Calculated properties

Q: What does HSE06@PBE give for the (110) surface of stishovite (SiO2) (P42/mnm) (5.9 Å film)?
A: The theoretical smallest direct gap is 6.170 eV.
Experimentally, bulk SiO2 (P42/mnm) has an optical gap of 8.75 eV (single crystal, 290 K, optical absorption threshold).

Task: estimate the PBE+D3(BJ) result for an isolated sheet of rhombohedral PbTiBr₆ (No. 146) (4 ML).
Answer: mean distance to the nearest neighbour 2.585 Å, height between the outermost atoms 20.80 Å and mean spacing of the layers 5.928 Å

Task: estimate the rVV10 result for an isolated sheet of triclinic SnGeBi₄Te₈ (No. 2) (2 ML).
Answer: cleavage energy 0.4 J/m²

Q: What does DFT-PBEsol give for the (010) facet of orthorhombic strontium chloride (SrCl₂) (No. 58) (film 10.0 angstroms in thickness)?
A: The electron affinity is 2.5 eV.

Task: estimate the GLLB-SC result for W2Mo2Se7Te (Pm).
Answer: hole mass (harmonic mean over directions) 0.935 m_e

Q: What does DFT-PBEsol give for orthorhombic CoNiAl₂ (No. 26)?
A: The volume is 12 Å³ per atom.

Task: estimate the HSE06@PBE result for the (110) facet of zinc-blende gallium antimonide (film 12.8 angstroms in thickness).
Answer: theoretical smallest direct gap 1.403 eV
Experimentally, bulk GaSb (F-43m) has a band gap of 0.67 eV (direct).

Task: estimate the DFT-PBE result for Sn substituting for In in CuInSSe (R3m) (1 in 7).
Answer: substitution energy 1.0 eV

Task: estimate the DFT-PBEsol result for the (101̄0) facet of hcp technetium (No. 194) (film 4.7 angstroms in thickness).
Answer: mean distance to the nearest neighbour 2.575 Å, distance between the film's outermost nuclei 2.886 Å and shortest distance between two atoms 2.575 Å

Task: estimate the DFT-PBE result for monoclinic HfZrTi₂O₈ (No. 3).
Answer: volume 13 Å³ per atom

Q: What does DFT (LDA) give for In2CTe (R3m) (remark: doubtful)?
A: The density of states within about 0.2 eV of the Fermi level is 0.018 states/eV per atom.

Task: estimate the PET-OMAD-S (machine-learned potential) result for the (11-20) surface of CaAl2Si2 (P-3m1) (8.3 Å film).
Answer: surface energy 1.0 J/m²